DFT results

* C5 W6 (space group C2/m): LDA D(E) averaged from about 0.4 eV below to about 0.4 eV above EF 0.341 states/eV per atom
* Re1 S8 W3 (space group Pmm2), +2.4% uniaxial strain along [001]: GFN1-xTB (tight binding) (remark: doubtful: it relaxed to a cell whose proportions differ from the given one's by over 8%) D(E) averaged from about 0.4 eV below to about 0.4 eV above EF 0.215 states/eV per atom, E(ε) − E(0) 3.916 meV atom⁻¹, longitudinal stress in uniaxial tension (+) or compression (−) 3.024 GPa
* NaOs2O6 (space group Fd-3m): PBEsol D(E) averaged from about 0.4 eV below to about 0.4 eV above EF 0.587 states/eV per atom
* Co7 Mo3 Nb3 (space group R3m), +2% uniaxial strain along [0001], other dimensions held: LDA D(E) averaged from about 0.4 eV below to about 0.4 eV above EF 1.221 states/eV per atom, E(ε) − E(0) 7.335 meV atom⁻¹, longitudinal stress in uniaxial tension (+) or compression (−) 9.617 GPa
* Co2Pt3Si10 (space group I4/mmm), +2.4% biaxial strain in the (001) plane, other dimensions held: r2SCAN D(E) averaged from about 0.4 eV below to about 0.4 eV above EF 0.175 states/eV per atom, E(ε) − E(0) 17.81 meV atom⁻¹, mean in-plane stress σ∥ (positive = tensile) 7.770 GPa
* Ag1 Au1 In8 Pd2 (space group P422): LDA (remark: doubtful) D(E) averaged from about 0.4 eV below to about 0.4 eV above EF 0.375 states/eV per atom
* Hf1 N6 V5 (space group P-6m2), on the lattice of HfNb5N6: PBE D(E) averaged from about 0.4 eV below to about 0.4 eV above EF 0.543 states/eV per atom
* B2 MnPd (space group Pm-3m), +1% uniaxial strain along [001]: LDA (VWN) (remark: doubtful) D(E) averaged from about 0.4 eV below to about 0.4 eV above EF 0.625 states/eV per atom
* ordered Hf0.75Ti0.25N (space group P2_1/m), +2.4% biaxial strain in the (100) plane: PBE D(E) averaged from about 0.4 eV below to about 0.4 eV above EF 0.329 states/eV per atom
* C1 Si1 Zr4 (space group Imma): PBE D(E) averaged from about 0.4 eV below to about 0.4 eV above EF 0.664 states/eV per atom
* Mo (space group I4/mmm): LDA D(E) averaged from about 0.4 eV below to about 0.4 eV above EF 0.957 states/eV per atom
* Co1 Li6 Mn1 N4 (space group I222), +1.5% biaxial strain in the (001) plane, other dimensions held: PBEsol (remark: doubtful) D(E) averaged from about 0.4 eV below to about 0.4 eV above EF 0.410 states/eV per atom, E(ε) − E(0) 3.569 meV atom⁻¹, mean in-plane stress σ∥ (positive = tensile) 4.723 GPa
* C1 Ge3 Si2 Ta2 (space group Cmm2): PBE D(E) averaged from about 0.4 eV below to about 0.4 eV above EF 0.453 states/eV per atom
* Mo3ReS7Te (space group Cm), +0.75% biaxial strain in the (100) plane: revTPSS D(E) averaged from about 0.4 eV below to about 0.4 eV above EF 0.236 states/eV per atom
* Co1 Fe2 Pd1 (space group P4mm), on the lattice of Fe2CoNi: revTPSS D(E) averaged from about 0.4 eV below to about 0.4 eV above EF 0.896 states/eV per atom, near-EF spin polarization -62.74 %, maximum site-projected spin moment 2.894 μ_B
* ZrTaNb4N6 (space group P3m1), at 15 GPa: PBE D(E) averaged from about 0.4 eV below to about 0.4 eV above EF 0.423 states/eV per atom
* Mo1 S9 W2 (space group Cmmm): r2SCAN D(E) averaged from about 0.4 eV below to about 0.4 eV above EF 0.549 states/eV per atom
* Ag1 F2, atomically thin sheet: LDA D(E) averaged from about 0.4 eV below to about 0.4 eV above EF 0.681 states/eV per atom
* MnFe2Pd4Pt5 (space group Pmm2), +2% uniaxial strain along [010]: PBEsol D(E) averaged from about 0.4 eV below to about 0.4 eV above EF 0.938 states/eV per atom, near-EF spin polarization -22.69 %, maximum site-projected spin moment 3.729 μ_B, E(ε) − E(0) 2.803 meV atom⁻¹, longitudinal stress in uniaxial tension (+) or compression (−) 3.423 GPa
* Ba1 Mn1 Zn2 (space group P4/mmm), no spin: PBE D(E) averaged from about 0.4 eV below to about 0.4 eV above EF 1.549 states/eV per atom, ΔE vs. FM start 1109 meV per Mn atom
* Fe3 Mn1 (space group C2/m), +3% uniaxial strain along [001]: PBE D(E) averaged from about 0.4 eV below to about 0.4 eV above EF 1.188 states/eV per atom, maximum site-projected spin moment 1.971 μ_B, longitudinal stress in uniaxial tension (+) or compression (−) 12.07 GPa
* Fe1 Ge1 Si1 (space group Fmmm), -1.5% biaxial strain in the (001) plane: PBEsol D(E) averaged from about 0.4 eV below to about 0.4 eV above EF 0.448 states/eV per atom, maximum site-projected spin moment 1.083 μ_B, E(ε) − E(0) 7.389 meV atom⁻¹, mean in-plane stress σ∥ (positive = tensile) -6.180 GPa
* ordered W0.5Mo0.5N (space group Imm2): SCAN D(E) averaged from about 0.4 eV below to about 0.4 eV above EF 0.514 states/eV per atom
* Co1 Ni2 Ru1 Si8 (space group P2/m): PBEsol D(E) averaged from about 0.4 eV below to about 0.4 eV above EF 0.292 states/eV per atom
* WPO5 (space group Pnma), +0.5% biaxial strain in the (001) plane: PBE (remark: doubtful) D(E) averaged from about 0.4 eV below to about 0.4 eV above EF 0.363 states/eV per atom
* GeGa3SbSe7 (space group P3m1): rev-vdW-DF2 D(E) averaged from about 0.4 eV below to about 0.4 eV above EF 0.186 states/eV per atom
* L10 NiPt, spins alternating (100) planes: LDA D(E) averaged from about 0.4 eV below to about 0.4 eV above EF 1.711 states/eV per atom, maximum site-projected spin moment 0.001 μ_B; vs expt.: Ni0.5Pt0.5 (alloy, Fm-3m): ordered moment 0.28 μB (for Ni, magnetic diffuse neutron scattering)
* Fe2 Mn1 (space group C2/m), +2.4% uniaxial strain along [001], other dimensions held: PBEsol D(E) averaged from about 0.4 eV below to about 0.4 eV above EF 1.131 states/eV per atom, maximum site-projected spin moment 1.536 μ_B, E(ε) − E(0) 7.497 meV atom⁻¹, longitudinal stress in uniaxial tension (+) or compression (−) 9.504 GPa
* Pt3 Re1 S1 Se7 (space group P3m1): GFN1-xTB (tight binding) D(E) averaged from about 0.4 eV below to about 0.4 eV above EF 0.782 states/eV per atom
* Cu1 O6 Sn5 (space group Pm): rSCAN D(E) averaged from about 0.4 eV below to about 0.4 eV above EF 0.170 states/eV per atom
* ordered Hf0.25Zr0.75Se2 (space group Cmmm): LDA (remark: doubtful) D(E) averaged from about 0.4 eV below to about 0.4 eV above EF 0.458 states/eV per atom
* ordered Zr0.5Ti0.5H (space group Pmm2): TPSS D(E) averaged from about 0.4 eV below to about 0.4 eV above EF 0.618 states/eV per atom